Within an optimally tuned hybrid with spin-orbit coupling, tetragonal AgIn5Te8 (No. 111) is found to have a computed band gap of 1.08 eV. Experimentally, it has a band gap of 1.11 eV (optical).
tetragonal Ag2PdY (No. 139) was studied in DFT (r2SCAN), where its energy of formation equals -0.48 eV/atom.